{"formula": "MnCrTi", "sg": "Amm2", "xc": "DFT-r2SCAN", "shear modulus μ [GPa]": 75, "Young's modulus E [GPa]": 182}
{"formula": "W3Ge4", "sg": "I4/mmm", "xc": "DFT-r2SCAN", "mean atomic volume [A^3/atom]": 15.1}
{"formula": "IrNiZr", "sg": "Imma", "case": "(121) facet, spin polarisation off", "xc": "DFT-r2SCAN", "WF [eV]": 4.32}
{"formula": "AgRbPS3", "sg": "P21/c", "xc": "DFT-r2SCAN", "enthalpy of formation [eV/atom]": -0.72}
{"formula": "Fe7Ti5O18", "sg": "P1", "xc": "r²SCAN+U+rVV10, with HSE06's ε∞", "maximum thickness-mode coupling k_t² for longitudinal bulk acoustic waves [%]": 0.4, "piezoelectric voltage coefficient g33 along the direction of its maximum [mV m/N]": 15.8, "maximum energy harvesting figure of merit e31,f²/ε [GPa]": 1.1, "largest squared coupling factor of the thickness-shear mode [%]": 1.1}
{"formula": "LaAsP4", "sg": "P21/m", "case": "(100) facet", "xc": "DFT-r2SCAN", "valence band maximum below the vacuum level [eV]": 4.31}
{"formula": "Zr3In2Te6", "sg": "C2/m", "xc": "DFT-r2SCAN", "mass per unit volume [g/cm3]": 6.04, "energy above the convex hull of competing phases [meV per atom]": 52, "cohesion energy [eV/atom]": 4.05, "total DOS at the Fermi energy [per eV per atom]": 0.47}
{"formula": "Zn2MoO7Te", "sg": "P21", "xc": "Boltzmann equation in r²SCAN", "relative coherence contribution to the lattice thermal conductivity at 300 K (BTE, r2SCAN) [%]": 25.58, "lattice thermal conductivity anisotropy κ_max/κ_min at 300 K (r2SCAN)": 1.29, "minimum over directions of the r2SCAN lattice thermal conductivity (LTC) at 300 K [W/(m·K)]": 1.31, "mean relative phonon linewidth at 300 K (r2SCAN) [%]": 4.3, "orientation-averaged phonon thermal conductivity at 300 K from r²SCAN Boltzmann transport calculations [W/(m·K)]": 1.45}
{"formula": "AlScN2", "sg": "Pmc21", "xc": "Boltzmann equation in the hybrid HSE06", "coherence fraction κC/κL at 300 K (HSE06, BTE) [%]": 0.00, "HSE06 Boltzmann-transport lattice thermal conductivity anisotropy (highest/lowest direction) at 300 K": 1.53, "phonon thermal conductivity κph in the direction where it is lowest, from the Boltzmann equation with HSE06 at 300 K [W/(m·K)]": 40.25, "average fractional linewidth Γ/ω at T = 300 K from the HSE06 phonon BTE [%]": 0.60, "κl,avg (HSE06, T = 300 K) [W/(m·K)]": 53.5}
{"formula": "Mg3Nb6O11", "sg": "P-3m1", "xc": "r²SCAN with independent particles and HSE06's gap, at long wavelengths", "long-wavelength birefringence in the independent-particle approximation": 0.176, "static refractive index in the independent-particle approximation": 2.78}
{"formula": "SnZnLi2Se4", "sg": "Pc", "xc": "DFT-r2SCAN", "total magnetic moment per atom [Bohr magnetons per atom]": 0.00}
{"formula": "zircon-type VTmO4", "xc": "DFT-PBEsol", "mean atomic volume [A^3/atom]": 12.7, "experiment": "volume = 12.66 Å³/atom (diffraction)"}
{"formula": "PbSrO2", "sg": "P21/m", "xc": "r²SCAN+rVV10", "mass per unit volume [g/cm3]": 7.04, "energy above the convex hull of competing phases [meV per atom]": 27, "cohesion energy [eV/atom]": 4.79}
{"formula": "Bi2SnPr4", "sg": "I-42d", "case": "(213) facet", "xc": "r²SCAN+rVV10", "surface energy γ [J/m2]": 1.04}
{"formula": "TaSbO5", "sg": "Cc", "xc": "r²SCAN+rVV10", "bulk modulus K [GPa]": 149}
{"formula": "BiIn2As", "sg": "P-4m2", "xc": "r²SCAN+rVV10", "mass per unit volume [g/cm3]": 6.51, "energy above the convex hull of competing phases [meV per atom]": 45, "cohesion energy [eV/atom]": 2.88, "total DOS at the Fermi energy [per eV per atom]": 0.01}
{"formula": "Mg2CaF6", "sg": "C2/m", "xc": "DFT-r2SCAN", "mean atomic volume [A^3/atom]": 13.1}
{"formula": "GaSr2GeN", "sg": "P21/m", "xc": "DFT-r2SCAN", "total magnetic moment per atom [Bohr magnetons per atom]": 0.00}
{"formula": "GaLaBaO4", "sg": "P212121", "case": "(111) facet", "xc": "DFT-r2SCAN", "surface energy γ [J/m2]": 1.08}
{"formula": "CrFeMgO4", "sg": "Imma", "xc": "DFT-HSE06", "calculated direct band gap [eV]": 2.67}
{"formula": "IrZr3", "sg": "I-42m", "xc": "DFT-r2SCAN", "shear modulus μ [GPa]": 28, "Young's modulus E [GPa]": 78}
{"formula": "GaV3C", "sg": "Cmcm", "xc": "phonons alone in r²SCAN, at 300 K", "conduction-electron mean free path at 300 K calculated with r2SCAN plus any correction for spin-orbit interaction [nm]": 2.7, "phonon contribution to the electrical resistivity at 300 K at the r2SCAN level, with any spin-orbit coupling (SOC) correction included [μΩ·cm]": 72.16}
{"formula": "InCu2BS4", "sg": "I-4", "xc": "DFT-HSE06", "mean atomic volume [A^3/atom]": 17.7}
{"formula": "ZnBeGe2As4", "sg": "I-4", "case": "(102) facet", "xc": "DFT-r2SCAN", "surface energy γ [J/m2]": 0.84}
{"formula": "WTh3N6", "sg": "Cmc21", "xc": "DFT-r2SCAN", "mass per unit volume [g/cm3]": 9.89, "energy above the convex hull of competing phases [meV per atom]": -153, "cohesion energy [eV/atom]": 7.11}
{"formula": "Al2Cu2Se3S", "sg": "C2", "xc": "derived from AMSET without the carriers' screening of phonons (r²SCAN's bands fitted to HSE06's, with spin-orbit coupling), and from the phonons' Boltzmann equation (r²SCAN)", "peak p-type ZT at 600 K with the lattice thermal conductivity scaled from 300 K": 0.23}
{"formula": "Hg2CdTe3", "sg": "Cc", "xc": "Boltzmann equation in the hybrid HSE06", "remark": "k-mesh untested", "lattice thermal conductivity anisotropy κ_max/κ_min at 300 K (HSE06)": 1.17, "HSE06 lattice thermal conductivity along the least conductive direction at 300 K [W/(m·K)]": 1.04, "mean phonon thermal conductivity at 300 K from Boltzmann transport with the HSE06 hybrid functional [W/(m·K)]": 1.16}
{"formula": "GaScO3", "sg": "C2/m", "case": "wavelength: 193, thickness: 2000, diameter: 50, bias: 3, gap: HSE06, bands: semilocal", "xc": "AMSET (on r²SCAN's bands)", "electron mobility in the photodiode [cm² V⁻¹ s⁻¹]": 112.1, "hole mobility in the photodiode [cm² V⁻¹ s⁻¹]": 4.4}
{"formula": "tsumoite (BiTe)", "xc": "optB86b-vdW", "mass per unit volume [g/cm3]": 8.05, "energy above the convex hull of competing phases [meV per atom]": 4, "total DOS at the Fermi energy [per eV per atom]": 0.03, "experiment": "density = 8.23 g/cm³ (tsumoite)"}
{"formula": "CaIn2O4", "sg": "Pnma", "xc": "r²SCANh", "calculated direct band gap [eV]": 3.50, "mass per unit volume [g/cm3]": 6.35, "energy above the convex hull of competing phases [meV per atom]": -23, "experiment": "band gap = 3.88 eV (orthorhombic, powder, diffuse reflectance)"}
{"formula": "IrSr2O4", "sg": "I4/mmm", "xc": "r²SCAN, with independent particles", "k (film, λ = 248 nm)": 0.41, "optical constant n of the film at a wavelength of 248 nm": 2.36}
{"formula": "Pb3As2", "sg": "R-3m", "xc": "optB86b-vdW", "total magnetic moment per atom [Bohr magnetons per atom]": 0.00}